Simulation summary

Calculations on MgYLu2O (P4/mmm, #123) (same cell size and shape as MgYSc2O) with SCAN yield a mean density of states in a window of roughly ±0.2 eV centred on E_F of 0.487 states/eV per atom. With r2SCAN, we obtain for CaIrPd (Imma) a mean density of states in a window of roughly ±0.2 eV centred on E_F of 0.516 states/eV per atom, a direction-averaged ω_p of 4.520 eV and a product of resistivity and electron mean free path, averaged over directions of 14.37 10⁻¹⁶ Ω m². With r2SCAN-L, we obtain for Ba2AuCuP2 (P-6m2) a mean density of states in a window of roughly ±0.2 eV centred on E_F of 0.120 states/eV per atom. With HISS, we obtain for AgCuSn (Amm2) a mean density of states in a window of roughly ±0.2 eV centred on E_F of 0.257 states/eV per atom and a ⟨v_F⟩ of 11.84 10⁵ m/s. With HSE06, we obtain for Nb3Ru2Mo (Amm2, #38) a mean density of states in a window of roughly ±0.2 eV centred on E_F of 0.552 states/eV per atom. Calculations on VPd2 (Immm, #71) (-2.4% axial strain along [001] at fixed cross-section) with HSE12s yield a mean density of states in a window of roughly ±0.2 eV centred on E_F of 0.620 states/eV per atom, a ⟨v_F⟩ of 5.378 10⁵ m/s, a ΔE vs. the undeformed cell of 8.126 meV atom⁻¹ and a longitudinal stress in uniaxial tension (+) or compression (−) of -8.203 GPa. Calculations on Co3PdN (Pm-3m, #221) with PBEsol+SOC yield a mean density of states in a window of roughly ±0.2 eV centred on E_F of 1.064 states/eV per atom, a maximum local spin moment of 1.566 μ_B and a maximum absolute m_orb over all atomic sites of 0.083 μ_B. As measured, Co3PdN (Pm-3m) has an ordered moment of 1.2 μB (film, for Co, magnetometry). Calculations on HfAuZn2 (Fm-3m) with r2SCAN yield a mean density of states in a window of roughly ±0.2 eV centred on E_F of 0.503 states/eV per atom, a ⟨v_F⟩ of 4.712 10⁵ m/s, a direction-averaged ω_p of 4.847 eV and a product of resistivity and electron mean free path, averaged over directions of 11.95 10⁻¹⁶ Ω m².